First-principles data

| Crystal | Symmetry | System | Method | Remark | Result | measured |
|---|---|---|---|---|---|---|
| Fe2BiLaO6 | R3 | -4.5% (11-20) biaxial strain | TPSS | - | total magnetic moment per atom 0.00 μ_B/atom | - |
| rutile iridium dioxide | - | - | revPBE | doubtful: it includes the strain energy of another functional's geometry | ΔE_f -0.62 eV per atom | formation enthalpy = -243 kJ/mol, or -0.838 eV/atom (298 K, Barin thermochemical tables) |
| SbCl3 | P63 | - | GGA-PBEsol | doubtful | unit-cell parameter a 6.961 Å | - |
| ordered Zr0.125Ti0.875N | C2/m | +1% (001) biaxial strain | AM05 | - | DOS within ~0.4 eV of E_F 0.403 states/eV per atom | - |